compound & space group & system & functional & remark & result & experimental value \\
\hline
KLaTiO$_4$ & No. 129 & -1% biaxial strain in the (001) plane & DFT-PBEsol & - & a-axis length 3.780 Å; lattice parameter c 13.58 Å; volumetric mass density 4.961 g/cm³; average nearest-neighbor distance ⟨d$_{NN}$⟩ 2.107 Å; shortest K–neighbor distance in the first coordination shell 2.688 Å; longest K bond length in the first coordination shell 2.773 Å & unstrained KLaTiO4 (P4/nmm): a = 3.842, c = 13.47 Å (298 K, X-ray powder diffraction) \\
Cd$_2$Si$_2$S$_3$Te$_3$ & No. 12 & - & DFT (LDA) & without LO-TO splitting & highest phonon wavenumber at q = 0 (without LO–TO splitting) 417 cm⁻¹ & - \\
MoO$_3$ (molybdenum(VI) oxide) & - & atomically thin sheet, +0.75% biaxial strain in its plane & DFT (LDA) & - & ionisation energy 8.80 eV & - \\
cinnabar mercury telluride & - & - & GW (G0W0 from LDA) & - & calculated bandgap energy 0.68 eV & HgTe (phase not stated): band gap 0.0 eV (zero-gap material) \\